DFT results

[HSE12s] Co2Ag3Cu in P3m1: magnetic moment = 0.64 μB per atom
[r2SCAN] CdIn2O4 in I41/amd, Pt substituting for Cd, 1 in 4 (remark: doubtful: the run may have ended in a false, metastable or unconverged electronic or spin state): substitution energy = 4.82 eV
[r2SCAN] GaP, vanadium at the Ga position, 1 in every 27 substituted: net spin moment of the cell = 2 μB, largest spin moment on one atom = 1.753 μB
[r²SCAN+rVV10] Mg5Ta3N8 in R-3m, neutral Ta monovacancy, 32-atom supercell: density of states within about 0.4 eV of the Fermi level = 0.284 states/eV per atom
[HSE06] CaAgAl6 in P4/mmm: density of states within about 0.4 eV of the Fermi level = 0.210 states/eV per atom
[PBEsol] NaBa3RuO6 in R-3c, K substituting for Ba, 1 in 12 (remark: not the ground state): net spin moment of the cell = 11 μB, largest spin moment on one atom = 1.466 μB
[HSEsol] Ta2WMo3N4(110) slab in P4mm, 8.5 Å thick layer (remark: doubtful: it includes the strain energy of another functional's geometry): surface energy = 2.55 J/m²
[PBEsol] Hf6Al2N in Fm-3m: bulk modulus = 138 GPa
[PBEsol] Pb2Sn2S3Te(100) slab in P-1, 6.9 Å thick layer (remark: doubtful: the cells may differ in a second way, such as a distortion that only some of them made, so their differences needn't come from the stated change): surface energy = 0.59 J/m²
[HSE06] Y3PdCu2 in P4/mmm, (110) surface, 9.7 Å film: density of states within about 0.2 eV of the Fermi level = 0.669 states/eV per atom
[LDA] Co4SnSb12 in Im-3, neutral Sb antisite on the Co site, 34-site supercell, all Δμ = 0 relative to the elemental phases (remark: doubtful): formation energy = 3.07 eV
[r2SCAN] alpha-MoB2 in P6/mmm, F substituting for B, 1 in 16: substitution energy = 1.51 eV
[r2SCAN] chalcopyrite AgInS2 in I-42d, Tl substituting for In, 1 in 8: lattice constant a = 5.903 Å, lattice constant c = 11.37 Å, mean distance from the doped site to its 4 nearest neighbours = 2.558 Å, change in volume per atom = 0.568 %
[HSE06] La3PSe2 in Immm (remark: doubtful: it includes the strain energy of another functional's geometry): formation energy = -2.13 eV per atom
[PET-MAD-S 1.6 (machine-learned potential)] RaMg2S3 in Immm: lowest optical phonon at the zone centre (negative if imaginary) = 65.17 cm⁻¹
[LDA] Sn4S6SeTe in P3m1, neutral Se antisite on the Sn site (site 4 of 4), 36-atom supercell: density of states within about 0.4 eV of the Fermi level = 0.184 states/eV per atom
[rev-vdW-DF2] Ca5Ag2Al in Fmmm: density of states within about 0.4 eV of the Fermi level = 0.671 states/eV per atom
[DD-PBE0] vacancy-ordered double perovskite Cs2ZrCl6, neutral Cs monovacancy, 36-atom supercell (remark: doubtful: the k-mesh, or the interpolation on it, may be too coarse): calculated widest gap near the Fermi level = 4.931 eV; vs observed: Cs2ZrCl6 (Fm-3m): optical gap = 4.77 eV (nanostructure, UV-visible absorption onset)
[PBEsol] AuCuGa2O4 in P-6m2, (11-20) surface, 4.5 Å film: electron affinity = 4.44 eV
[r2SCAN] Hf3TiV2Si4Ge2 in Pmm2: formation energy = -0.34 eV per atom
[HSE06] wakefieldite (YVO4), Ce at the Y position, 1 in every 6 substituted: calculated widest gap near the Fermi level = 3.460 eV, calculated gap between filled and empty levels = 0.981 eV, net spin moment of the cell = 1 μB, largest spin moment on one atom = 0.957 μB; vs observed: undoped YVO4 (I41/amd): band gap = 3.8 eV
[PBEsol] La2ZnPtO6 in R-3, neutral La vacancy, 30-atom cell, from the pure elements: formation energy = 10.55 eV
[LDA] Re4Al11 in P-1, Ge substituting for Al (site 2 of 6), 9.09% Ge: density of states within about 0.4 eV of the Fermi level = 0.134 states/eV per atom
[r2SCAN] SrIn6Ga2 in P4/mmm, neutral H interstitial, 36-site supercell, all Δμ = 0 relative to the elemental phases: formation energy = 0.68 eV